First-principles data

| compound | space group | case | method | remark | volume [Å³/atom] | measured |
|---|---|---|---|---|---|---|
| zinc-blende GaN | F-43m | (110) plane strained biaxially by -3% | Stillinger-Weber (force field) | - | 11 | unstrained GaN (P63mc): volume = 11.52 Å³/atom (diffraction) |
| MgAg2SiSe4 | I-42m | under uniaxial strain of -1.5% in the [001] direction | TM | - | 25 | - |
| BaAuGa3 | I4mm | - | MS0 | - | 22 | - |
| chalcopyrite CuAlS2 | I-42d | - | PET-OMAD-S (machine-learned potential) | - | 18 | volume = 18.57 Å³/atom (diffraction) |
| chalcopyrite LiInTe2 | - | - | HISS | - | 33 | - |
| Tl2In3P3S3 | Pm | - | PBEsol | - | 27 | - |
| ordered CsCuS0.5Se0.5 | Amm2 | - | MACE-MPA-0+D3(BJ) (machine-learned potential) | - | 34 | - |
| CaAg2Sn3 | P6/mmm | - | r2SCAN | - | 26 | - |
| HfTiOS | P63mc | - | PBEsol | - | 13 | - |
| Ti4Zn | I4/mmm | - | r2SCAN | - | 17 | - |
| ZnHfO3 | R3c | under uniaxial strain of -0.75% in the [1-100] direction | PBEsol | - | 11 | - |
| Ca2LiO2Br | R-3m | - | r2SCAN+D4 | - | 19 | - |
| CsTlInNbTe4 | I222 | - | r2SCAN | - | 40 | - |
| MgHfZrPd | P4mm | - | r2SCAN+SOC | - | 20 | - |
| Nb2AsP | Pc | - | r2SCAN+D3(BJ) | - | 17 | - |
| Ba3HfTi2O9 | P-3m1 | - | HSE06 | - | 13 | - |
| Ba2RuZnO6 | Fm-3m | under uniaxial strain of +2% in the [111] direction | HSE06 | not the ground state | 13 | - |
| CsCdBi | P4/nmm | - | PBEsol | - | 38 | - |
| CaMg2Sb2 | P-3m1 | under uniaxial strain of +0.5% in the [11-20] direction | SG4 | - | 28 | unstrained CaMg2Sb2 (P-3m1): volume = 28.51 Å³/atom (diffraction) |
| Sr2GaO4 | I4/mmm | - | r2SCAN | - | 14 | - |
| ScIrPtSn | I-4m2 | - | PBEsol | - | 17 | - |
| L10 PdCd | - | - | r2SCAN | - | 17 | volume = 16.64 Å³/atom (diffraction) |
| Pt3Se2 | R32 | - | PBEsol | - | 18 | - |
| ordered Hf0.5Zr1.5Ni | P4mm | - | PET-OMat-S (machine-learned potential) | - | 18 | - |